Calculated properties

ordered Na₀.₅Li₀.₅TaO₂ (space group P-3m1, No. 164); PET-OMat-S (machine-learned potential); volume 10 Å³/atom
HfWMo2N4 (space group P2/m), at 2 GPa; revPBE; volume 11 Å³/atom
BiGaO₄ (space group P3₁21, No. 152); GGA-PBE; volume 17 Å³/atom
barium aluminum niobate (Ba₂AlNbO₆) (space group P4/mmm, No. 123); GGA-PBEsol; volume 13 Å³/atom
α-cristobalite SiO2 (space group P41212); DFT-LDA; volume 14 Å³/atom [lab value: volume = 14.35 Å³/atom (diffraction)]
ordered NaTa₀.₅Nb₀.₅O₃ (space group Fm-3m, No. 225); LAK; volume 12 Å³/atom
Zr₂HfN₃ (space group P2/m, No. 10), under biaxial strain of +0.75% in the (001) plane; SevenNet-0 (machine-learned potential); volume 12 Å³/atom
In2AlAs3 (space group P3m1); SevenNet-0 (machine-learned potential); volume 28 Å³/atom
ordered ZnSe₀.₅Te₀.₅ (space group R3m, No. 160), under biaxial strain of +1.5% in the (0001) plane; r2SCAN meta-GGA; volume 26 Å³/atom
Al₂PtRh (space group P4/mmm, No. 123), under biaxial strain of -1.5% in the (001) plane; PW91; volume 14 Å³/atom
cubic perovskite SrNbO3 (space group Pm-3m); AM05; volume 13 Å³/atom [lab value: SrNbO3 (Pnma): volume = 13.07 Å³/atom (diffraction)]
MoTa₂N₃ (space group P-62m, No. 189); MACE-MPA-0 (machine-learned potential); volume 11 Å³/atom